Computed values

At the PBEsol level, Rh1 Y2 Zn6 (space group No. 164) shows a bulk modulus of 97 GPa.
According to HSE06, a neutral chromium-on-hafnium antisite defect in Cr4 Hf1 Ti1 (space group No. 216) (24-atom cell, from the pure elements) (remark: doubtful: it includes the strain energy of another functional's geometry) has a formation energy of 2.62 eV.
At the PET-OMat-S (machine-learned potential) level, Ag3 Al1 Au4 (space group No. 123) shows a lowest optical phonon at the zone centre (negative if imaginary) of 34.29 cm⁻¹.
At the PBEsol level, the (100) Ge1 La1 Ru2 Si1 surface (space group No. 107) (8.5 Å film) shows a calculated band gap of 0.00 eV.
At the r2SCAN-L level, Hg1 S3 Sn2 (space group No. 139) shows a density of states within about 0.2 eV of the Fermi level of 0.292 states/eV per atom.
According to HSE06, the (10-10) Cd1 Pb5 S6 surface (space group No. 164) (10.7 Å film) has a calculated smallest direct gap of 1.426 eV.
According to PET-OMat-S (machine-learned potential), a phosphorus substitutional on tellurium in Be2 Se1 Te1 (space group No. 122) (1 in 16) has a substitution energy of 0.19 eV.
According to HSE06, a zinc substitutional on silicon in wurtz-stannite Cu2CdSiSe4 (1 in 4) has a calculated widest gap near the Fermi level of 1.441 eV and a calculated gap between filled and empty levels of 0.000 eV.
At the r2SCAN+D3(BJ)-ATM level, the (110) Mg2 N2 Zn1 surface (space group No. 139) (11.1 Å film) shows an electron affinity of 3.25 eV.
According to r2SCAN+SOC, In3 Pd2 Pt1 U3 (space group No. 174) has a net magnetic moment of 0.81 μB/atom.
At the r²SCAN level, a germanium substitutional on aluminum in Al2 Cu1 Ru1 (space group No. 225) (1 in 16) shows a density of states within about 0.4 eV of the Fermi level of 0.403 states/eV per atom.
According to mBEEF, a nickel substitutional on ruthenium in Ga3 Mg3 Ru2 (space group No. 189) (1 in 6) has a density of states within about 0.4 eV of the Fermi level of 0.459 states/eV per atom.
At the PBEsol level, a (100)-oriented film of Mn1 Pd1 Si2 Y1 (about 8 Å thick, with Fe for the outermost Mn) (remark: doubtful) shows a work function of 4.17 eV.
At the PBEsol level, Sc4Zn3Al (space group R-3m) shows a volume of 18.2 Å³/atom.
According to optB86b-vdW, the (001) Au2 Mn1 Sn6 surface (space group No. 71) (7.1 Å film) (remark: doubtful: it includes the strain energy of another functional's geometry) has a surface energy of 0.63 J/m2.
According to MACE-MPA-0 (machine-learned potential), an arsenic substitutional on bismuth in Ba2 Bi1 (space group No. 139) (1 in 10) has a substitution energy of -0.02 eV.
According to r²SCAN, a neutral platinum-on-iridium antisite defect in Ir1 Pt3 Si4 Zr2 (space group No. 115) (40-atom cell) has a mean outward shift of the defect site's first shell of neighbours of 0.019 Å and a largest shift of a host atom of 0.038 Å.
According to LDA, Cu2 Pd2 Pt1 (space group No. 6) has a density of states within about 0.4 eV of the Fermi level of 0.869 states/eV per atom.
At the PBEsol level, the (110) surface of Sr4CaO5 (space group I4/m) (11.3 Å film) shows an electron affinity of 1.08 eV.
At the PBEsol level, the (100) Eu1 Ge1 Li2 S4 surface (space group No. 121) (13.0 Å film) shows an electron affinity of 4.32 eV.
At the PBEsol level, HgSe (space group P42/mnm) shows a calculated gap between filled and empty levels of 0.000 eV.
According to AM05, K substituting for La in La2Fe2Al2C (space group C2/m) (1 in 8) (remark: doubtful: it includes the strain energy of another functional's geometry) has a substitution energy of 3.03 eV.
According to r²SCAN, MgBeSi2As4 (space group I-4) has a volume of 21.2 Å³/atom.
According to PBEsol, pyrite-type RuS2 (space group No. 205) has a formation energy of -0.72 eV/atom. In the lab, it shows a formation enthalpy of -206 kJ/mol, or -0.711 eV per atom.
According to HSE06, Ge6 Se8 Sn1 (space group No. 148) has a calculated smallest direct gap of 0.952 eV.
At the r²SCAN level, the (0001) surface of MoGe2 (space group P6222) (11.2 Å film) shows a calculated band gap of 0.00 eV. In the lab, bulk MoGe2 (phase not stated) shows a band gap of 0 eV (metallic, no gap).
At the r2SCAN+rVV10 level, P substituting for As in Fe2NiAs (space group I4/mmm) (1 in 9) shows a density of states within about 0.4 eV of the Fermi level of 0.408 states/eV per atom, a spin polarisation near the Fermi level of -15.01 %, a net spin moment of the cell of 53.1 μB and a largest spin moment on one atom of 2.865 μB.
At the r2SCAN+rVV10 level, a sheet of SnHfSe3 (space group P21/m) (2 layers) shows a mean distance to the nearest neighbour of 2.676 Å, a height between the outermost atoms of 16.02 Å and a mean spacing of the layers of 9.495 Å.
At the PBEsol level, Al substituting for Mn in a sheet of CaMnCl4 (1 in 6) shows an ionization energy of 3.95 eV.
According to r2SCAN+D3(BJ), Bi substituting for S (next to 1 Mo and 2 Ti) in TiMo2S3Se3 (space group Cm) (1 in 9) has a calculated widest gap near the Fermi level of 0.600 eV.
According to HSE06, Co1 Pt1 Zr2 (space group No. 26) has a volume of 17.5 Å³/atom.
At the TM level, a neutral sulfur vacancy defect in La3 S2 Se1 (space group No. 164) (24-atom cell, from the pure elements) (remark: doubtful: it includes the strain energy of another functional's geometry) shows a formation energy of 4.97 eV.